Calculated properties

Task: estimate the r2SCAN meta-GGA result for Mg₂OsH₆ (space group Fm3̄m).
Answer: a 6.633 angstrom
In experiments on it, a = 6.683 Å (K2PtCl6 type, powder, X-ray and neutron diffraction).

Task: estimate the SevenNet-l3i5 (machine-learned potential) result for the Ag₂O₃(010) surface (space group Fdd2) (film 9.7 angstroms in thickness).
Answer: γ_surf 0.84 J/m^2

Q: What does PBE+D3(BJ) give for the Ba₂AlSb(010) surface (space group Amm2) (film 10.5 angstroms in thickness) (remark: doubtful: it includes the strain energy of another functional's geometry)?
A: The γ_surf is 0.76 J/m^2.

Task: estimate the r2SCAN meta-GGA result for a (101̄0)-oriented slab of Ru (~12 Å thick, outermost Ru replaced by Fe).
Answer: electron work function 4.77 eV

Task: estimate the PBE+D3(BJ) result for a vanadium atom occupying a W lattice site (next to 6 S) in WSSe (space group P6̄m2) (1 in every 8 substituted).
Answer: a 3.221 angstrom, c 12.29 angstrom, average of the 6 shortest interatomic distances from the doping site 2.369 angstrom and change in cell volume per atom -0.991 %

Q: What does r2SCAN+rVV10 give for a Cl_Se center (next to 3 Mo) in ordered W₀.₅Mo₀.₅SeTe (space group P3m1) (1 in every 8 substituted)?
A: The calculated largest energy gap near the Fermi level is 0.530 eV and the calculated highest occupied to lowest unoccupied eigenvalue gap is 0.000 eV.

Task: estimate the r2SCAN meta-GGA result for the (11-20) surface of InAlSb2 (space group R3m) (6.7 Å film).
Answer: ionization potential 4.95 eV

Task: estimate the HSE06@PBE result for the ferroelectric LiTaO₃(112̄0) surface (space group R3c) (film 10.3 angstroms in thickness).
Answer: ionization potential 8.01 eV

Q: What does GGA-PBE give for a Cd_Al center in Ga₅AlP₆ (space group P3m1) (1 in every 4 substituted)?
A: The a is 3.888 angstrom, the c is 19.30 angstrom, the average of the 4 shortest interatomic distances from the doping site is 2.518 angstrom and the change in cell volume per atom is 0.805 %.

Q: What does r2SCAN meta-GGA give for Sr₆In₁₂PbAs₁₁ (space group P31m)?
A: The a is 7.452 angstrom and the c is 18.15 angstrom.

Q: What does r2SCAN meta-GGA give for the Hf₅CN₄(110) surface (space group I4/m) (film 20.4 angstroms in thickness)?
A: The DOS within ~0.2 eV of EF is 0.281 states/eV per atom.

Task: estimate the r2SCAN+D3(BJ) result for a nanosheet of ordered PtS₀.₅Se₁.₅ (space group Cm) (1-layer slab) (remark: doubtful).
Answer: E_vac − E_CBM 4.59 eV

Q: What does MACE-MPA-0 (machine-learned potential) give for a V_Li⁰ center (site 1 of 2) in Li₃Al₂GaO₆ (space group C2/m) (48 atoms per supercell, pure elements as reference)?
A: The formation energy is 3.54 eV.

Task: estimate the GGA-PBEsol result for the ordered AlAs₀.₂₅Sb₀.₇₅(112̄0) surface (space group R3m) (film 4.3 angstroms in thickness).
Answer: γ_surf 0.53 J/m^2

Task: estimate the r2SCAN meta-GGA result for a neutral Si-on-Ni antisite (site 3 of 3) in PdNi3Si4 (space group Pm) (32-atom cell, from the pure elements).
Answer: formation energy 2.80 eV

Q: What does GGA-PBEsol give for the GeC₃(100) surface (space group Imm2) (film 7.1 angstroms in thickness)?
A: The DOS within ~0.2 eV of EF is 0.127 states/eV per atom.

Task: estimate the GGA-PBE result for the (10-10) surface of InP (space group P63/mmc) (13.4 Å film).
Answer: γ_surf 0.57 J/m^2
In the lab, InP (F-43m) shows a surface energy of 0.86 J/m² ((110) face, fracture surface energy).

Q: What does PET-OMAD-S+D3(BJ) (machine-learned potential) give for ordered In₀.₅Ga₀.₅As₀.₃₇₅P₀.₆₂₅ (space group Amm2)?
A: The formation energy is -0.22 eV per atom.

Task: estimate the B3LYP result for a Zn_Cu center in CsCuO₂ (space group Cmcm) (25% Zn substitution) (remark: doubtful).
Answer: calculated largest energy gap near the Fermi level 2.154 eV

Q: What does r2SCAN meta-GGA give for the rock-salt AgCl(001) surface (film 13.6 angstroms in thickness) (remark: doubtful: it includes the strain energy of another functional's geometry)?
A: The γ_surf is 0.19 J/m^2.

Task: estimate the rev-vdW-DF2 result for a nanosheet of ScGe₂SbSe₅ (space group P3m1) (1-layer slab).
Answer: average nearest-neighbor distance 2.760 angstrom, z_max − z_min of the atomic positions 13.13 angstrom and a 3.966 angstrom

Q: What does DFT-LDA give for CoNiCuPd (space group Pmm2)?
A: The total magnetic moment per atom is 0.63 μB per atom.

Task: estimate the CHGNet 0.3.0 (machine-learned potential) result for the CrF₂(001) surface (space group P2₁/c) (film 11.8 angstroms in thickness).
Answer: γ_surf 0.53 J/m^2

Q: What does PBE+D3(BJ) give for vacancy-ordered double perovskite Rb2SnCl6 (space group Fm-3m)?
A: The calculated largest energy gap near the Fermi level is 2.589 eV and the calculated highest occupied to lowest unoccupied eigenvalue gap is 2.589 eV.
Experimentally, it has an optical gap of 4.42 eV (powder, diffuse reflectance).

Q: What does B3LYP give for a neutral Ge vacancy in beta-Ge3N4 (space group P63/m) (28-atom cell) (remark: doubtful)?
A: The calculated largest energy gap near the Fermi level is 1.639 eV.

Task: estimate the WC result for Ge2SSe (space group P21/m).
Answer: reciprocal of the direction-averaged inverse hole effective mass 0.452 m0

Task: estimate the SCAN result for NaTl-type LiZn (space group Fd3̄m) (remark: doubtful: it includes the strain energy of another functional's geometry).
Answer: formation energy -0.25 eV per atom

Task: estimate the SevenNet-l3i5 (machine-learned potential) result for TiVGe₄ (space group F222).
Answer: volume per atom 15.5 Å³ per atom

Task: estimate the PET-OMAD-S (machine-learned potential) result for Ga₃PAsSb (space group P3m1).
Answer: G_Hill 34.35 GPa, Young's modulus E in the Hill approximation 86.77 GPa, elastic modulus C11 110.0 GPa, elastic modulus C12 37.66 GPa, elastic modulus C13 31.60 GPa and elastic modulus C33 127.9 GPa

Task: estimate the GGA-PBE result for the (100) surface of Rb2SnO2 (space group P212121) (5.9 Å film).
Answer: γ_surf 0.07 J/m^2

Q: What does GGA-PBE give for zinc-blende YN?
A: The a is 5.276 angstrom.

Task: estimate the GGA-PBE result for the (10-10) surface of hexagonal diamond Si (space group P63/mmc) (10.0 Å film, hydrogen-capped).
Answer: ionization potential 4.59 eV